DFT results

* BaCaRu2O6 (I-42m), on the lattice of SrCaRu2O6: PBEsol electronic density of states near the Fermi level (within about 0.2 eV) 0.527 states/eV per atom, spin polarization around the Fermi energy -21.50 %, highest spin magnetic moment among all atomic sites 1.156 μB
* CCr2 (P-3m1): PBE electronic density of states near the Fermi level (within about 0.2 eV) 0.722 states/eV per atom, mean Fermi velocity ⟨vF⟩ 3.796 10⁵ m/s
* LaCrGe3 (P6_3/mmc), +3% uniaxial strain along [11-20], other dimensions held: vdW-DF-cx electronic density of states near the Fermi level (within about 0.2 eV) 0.425 states/eV per atom, spin polarization around the Fermi energy -22.20 %, highest spin magnetic moment among all atomic sites 1.604 μB; vs expt.: unstrained LaCrGe3 (hexagonal BaNiO3-type, P63/mmc): ordered moment 1.25 μB (for Cr)
* MnPd2As (Fm-3m): MS2 electronic density of states near the Fermi level (within about 0.2 eV) 0.378 states/eV per atom, mean Fermi velocity ⟨vF⟩ 5.901 10⁵ m/s, spin polarization around the Fermi energy 5.47 %, highest spin magnetic moment among all atomic sites 4.025 μB
* In2GaPAs2 (Immm), at 4 GPa: LDA electronic density of states near the Fermi level (within about 0.2 eV) 0.502 states/eV per atom
* TiZn3 (Pm-3m), on the lattice of VZn3: WC electronic density of states near the Fermi level (within about 0.2 eV) 0.713 states/eV per atom, mean Fermi velocity ⟨vF⟩ 3.789 10⁵ m/s, VRH shear modulus G 68.49 GPa, VRH-averaged elastic modulus E 180.5 GPa, elastic modulus C11 205.1 GPa, elastic modulus C12 145.1 GPa
* NaAuB2Te4 (I422): PBEsol electronic density of states near the Fermi level (within about 0.2 eV) 0.245 states/eV per atom
* CoNiSi (Amm2), on the lattice of PtNiSi: RPBE electronic density of states near the Fermi level (within about 0.2 eV) 0.974 states/eV per atom, spin polarization around the Fermi energy -64.95 %, highest spin magnetic moment among all atomic sites 1.557 μB
* ordered Pt2Ge0.5Si0.5 (P-6m2): WC electronic density of states near the Fermi level (within about 0.2 eV) 0.422 states/eV per atom
* AuCo4In3 (P-6m2), at 7.5 GPa: PBEsol electronic density of states near the Fermi level (within about 0.2 eV) 0.937 states/eV per atom, spin polarization around the Fermi energy -61.45 %, highest spin magnetic moment among all atomic sites 1.840 μB
* WTi3Si4 (Pmm2), at 2 GPa: PBEsol electronic density of states near the Fermi level (within about 0.2 eV) 0.485 states/eV per atom
* TaMoS3Se (P3m1), +2% uniaxial strain along [1-100], other dimensions held: RPBE electronic density of states near the Fermi level (within about 0.2 eV) 0.416 states/eV per atom
* ZrTiNbN3 (Imm2), -2.25% uniaxial strain along [100]: PBE electronic density of states near the Fermi level (within about 0.2 eV) 0.412 states/eV per atom, strain energy per atom 6.821 meV/atom, tension-positive uniaxial stress -8.877 GPa
* alpha-Zr (P6_3/mmc): r²SCAN electronic density of states near the Fermi level (within about 0.2 eV) 0.843 states/eV per atom
* fct FePt: PBE electronic density of states near the Fermi level (within about 0.2 eV) 0.672 states/eV per atom, mean Fermi velocity ⟨vF⟩ 5.023 10⁵ m/s, spin polarization around the Fermi energy -41.09 %, highest spin magnetic moment among all atomic sites 2.944 μB; vs expt.: ordered moment 2.8 μB (for Fe, by neutron diffraction, on a bulk sample)
* Al3N2As (Imm2): PBEsol electronic density of states near the Fermi level (within about 0.2 eV) 0.141 states/eV per atom
* TiW (Cmmm), +1% biaxial strain in the (001) plane: revPBE electronic density of states near the Fermi level (within about 0.2 eV) 1.415 states/eV per atom, mean Fermi velocity ⟨vF⟩ 3.919 10⁵ m/s, strain energy per atom 2.815 meV/atom, mean in-plane stress σ∥ (positive = tensile) 2.869 GPa
* HfRhGe (P-62m), at 2 GPa: LDA (VWN) electronic density of states near the Fermi level (within about 0.2 eV) 0.670 states/eV per atom
* ordered Ta0.5Nb0.5Co3 (P4/mmm): PBE electronic density of states near the Fermi level (within about 0.2 eV) 0.926 states/eV per atom
* ZrTa3Si4 (Pmm2): PBEsol electronic density of states near the Fermi level (within about 0.2 eV) 0.444 states/eV per atom
* B2 NiAl (Pm-3m), +3% shear strain between [110] and [001]: PBEsol electronic density of states near the Fermi level (within about 0.2 eV) 0.412 states/eV per atom, mean Fermi velocity ⟨vF⟩ 7.326 10⁵ m/s, strain energy per atom 4.145 meV/atom, shear stress 3.796 GPa
* TaW2Mo2C5 (P3m1), +4.5% shear strain between [1-100] and [0001]: r²SCAN electronic density of states near the Fermi level (within about 0.2 eV) 0.268 states/eV per atom
* Co4ZnPb (P-6m2): r²SCAN electronic density of states near the Fermi level (within about 0.2 eV) 0.912 states/eV per atom, spin polarization around the Fermi energy -68.76 %, highest spin magnetic moment among all atomic sites 1.950 μB
* HfTi2CN2 (P-3m1): PBEsol electronic density of states near the Fermi level (within about 0.2 eV) 0.330 states/eV per atom, Drude plasma energy ħω_p averaged over directions 6.027 eV, free-carrier plasma energy in the ab plane 6.486 eV, unscreened plasma frequency along c 4.982 eV, orientation-averaged ρλ product 9.350 10⁻¹⁶ Ω m², in-plane ρ0 × λ (⊥ c) 8.170 10⁻¹⁶ Ω m²
* ordered Ru2Ge0.5Sn0.5 (P-6m2): PBEsol electronic density of states near the Fermi level (within about 0.2 eV) 1.432 states/eV per atom, spin polarization around the Fermi energy -27.98 %, highest spin magnetic moment among all atomic sites 0.492 μB
* YHfFe4 (F-43m), spins alternating (001) planes: PBEsol electronic density of states near the Fermi level (within about 0.2 eV) 1.604 states/eV per atom, highest spin magnetic moment among all atomic sites 0.897 μB, energy relative to the ferromagnetically initialized state 135.8 meV per Fe atom
* gamma''-FeN, -1.2% biaxial strain in the (001) plane: PBE electronic density of states near the Fermi level (within about 0.2 eV) 0.667 states/eV per atom, mean Fermi velocity ⟨vF⟩ 3.543 10⁵ m/s, strain energy per atom 1.988 meV/atom, mean in-plane stress σ∥ (positive = tensile) -2.564 GPa
* hexagonal Co2Ge: PBEsol electronic density of states near the Fermi level (within about 0.2 eV) 1.060 states/eV per atom
* Ta2SiTe2, 2D slab: PBE+rVV10L electronic density of states near the Fermi level (within about 0.2 eV) 0.285 states/eV per atom
* VS2, 2D slab, +1.5% uniaxial strain in its plane, at right angles to a shortest lattice vector: revPBE electronic density of states near the Fermi level (within about 0.2 eV) 0.845 states/eV per atom, strain energy per atom 1.792 meV/atom, uniaxial stress as force per unit width (positive for tension) 1.226 N/m
* TiWZn6 (P4/mmm), +1% biaxial strain in the (001) plane: vdW-DF2 electronic density of states near the Fermi level (within about 0.2 eV) 0.420 states/eV per atom, strain energy per atom 1.562 meV/atom, mean in-plane stress σ∥ (positive = tensile) 1.383 GPa
* SrZrCu4Si4 (P4mm), on the lattice of SrZrPd4Si4: PBE electronic density of states near the Fermi level (within about 0.2 eV) 0.292 states/eV per atom